| compound | space group | system | theory | mean atomic volume [Å3/atom] | observed |
|---|---|---|---|---|---|
| CoRu$_7$ | Fm$\bar{3}$m, #225 | - | DFT (r2SCAN) | 13.2 | - |
| La$_2$O$_2$Se | P$\bar{3}$m1, #164 | - | optB88-vdW | 20.8 | volume 20.44 Å³/atom (diffraction) |
| ZrNbAs | I4/mmm, #139 | (001) in-plane biaxial strain of -0.8% | PET-OMAD-S (machine-learned potential) | 17.8 | - |
| ordered Mg$_{0.5}$Zn$_{0.5}$PbAs$_2$ | I$\bar{4}$, #82 | - | rev-vdW-DF2 | 28.5 | - |
| Na3AuSe2 | R-3c | - | DFT (r2SCAN) | 25.8 | - |
| KLiZrF$_6$ | P312, #149 | - | DFT (LDA) | 14.8 | - |
| ZrCo2Al | I4/mmm | - | r²SCAN+rVV10 | 13.7 | - |
| Ti$_2$MoAl$_5$ | Pmmm, #47 | - | MACE-MPA-0 (machine-learned potential) | 15.6 | - |
| zinc-blende CaTe | - | - | PET-OMat-S (machine-learned potential) | 45.0 | CaTe (Fm-3m): volume 31.93 Å³/atom (diffraction) |
| BaLa$_2$Hg$_3$ | P4/mmm, #123 | - | r²SCAN+D3(BJ) | 31.0 | - |
| Ga7As6Sb | I-4m2 | - | GFN1-xTB (tight binding) | 24.8 | - |
| Ta2C | R-3m | - | DFT (r2SCAN) | 13.9 | Ta2C (P-3m1): volume 13.77 Å³/atom (293 K, diffraction) |